Calculated properties

- Sc2Zr2Ag (I4/mmm): r2SCAN meta-GGA softest optical mode frequency at q = 0 (negative if unstable) 80.37 1/cm
- RbN3 (R-3m): G0W0+BSE E_b^exc of the direct-exciton ground state 3.789 eV, E_X (lowest bright state) 6.104 eV, n(589 nm) with excitonic effects 1.515
- HfCrAg (P4/nmm), in the HfNbAg lattice: r2SCAN meta-GGA average distance from each atom to its closest neighbor 2.857 Å, mean Cr-site bond distance (CN = 14) 3.033 Å
- Hf4N4SO (Cmmm): DD-r2SCANH calculated band gap E_g 3.09 eV
- MoFe3Si2 (P4/mmm), -0.8% [001] uniaxial strain: HISS cell volume per atom 10.6 Å3/atom
- In5SnSb3Te (P1), -3.6% uniaxial strain along [010], other dimensions held: PET-OMat-S (machine-learned potential) (remark: without LO-TO splitting) highest-frequency Γ mode without LO–TO splitting 183 1/cm
- La3Y3Li3Mg2Al (Imm2): MACE-MPA-0 (machine-learned potential) Hill shear modulus 20.62 GPa, isotropic Young's modulus in the Voigt–Reuss–Hill (VRH) scheme 50.94 GPa, Poisson's ratio (Voigt–Reuss–Hill average) 0.235, longitudinal sound speed in the polycrystalline material 3.914 km s⁻¹, aggregate shear-wave velocity V_S 2.304 km s⁻¹, Debye temperature from elastic wave velocities 251.0 K
- MgPtPd2 (P4/mmm): r2SCAN meta-GGA unit-cell parameter a 3.952 Å, unit-cell parameter c 3.889 Å, calculated density 11.82 g/cc, average distance from each atom to its closest neighbor 2.772 Å
- WHfVO6 (P2): MACE-MPA-0 (machine-learned potential) (remark: doubtful: it relaxed to a cell whose proportions differ from the given one's by over 8%) cell volume per atom 23.0 Å3/atom
- InGa3Al2P6 (P3m1): r2SCAN meta-GGA hole effective mass (harmonic mean over directions) 0.370 m₀
- HfSiS4 (I4_1/amd): DFT (PBEsol) elastic modulus C13 63.13 GPa, elastic modulus C33 240.4 GPa, elastic modulus C44 49.60 GPa, Poisson's ratio (Voigt–Reuss–Hill average) 0.291, longitudinal sound speed in the polycrystalline material 5.834 km s⁻¹, aggregate shear-wave velocity V_S 3.166 km s⁻¹
- W3NbC4 (Cmm2): HSE06 hybrid DFT formation energy -0.20 eV/atom
- PtAg3 (Pm-3m), P = 2 GPa: r2SCAN meta-GGA (remark: without LO-TO splitting) highest-frequency Γ mode without LO–TO splitting 183 1/cm
- LaFeNiSi2 (I-4m2): DFT (PBEsol) elastic modulus C33 156.1 GPa, elastic modulus C44 106.2 GPa, Poisson's ratio (Voigt–Reuss–Hill average) 0.252, longitudinal sound speed in the polycrystalline material 5.963 km s⁻¹, aggregate shear-wave velocity V_S 3.434 km s⁻¹, Debye temperature from elastic wave velocities 452.8 K
- ordered In0.2Al0.8N (Imm2), (001) biaxial strain, ε = -2%: DFT (PBEsol) softest optical mode frequency at q = 0 (negative if unstable) 111.8 1/cm, mean κ_lat (T = 300 K) 83.34 W/(m·K), average lattice thermal conductivity of the isotopically pure crystal at room temperature 83.66 W/(m·K)
- Zr2Si (I4/mcm): PET-MAD-S 1.6 (machine-learned potential) cell volume per atom 19.6 Å3/atom; vs lab value: volume = 19.29 Å³/atom (diffraction)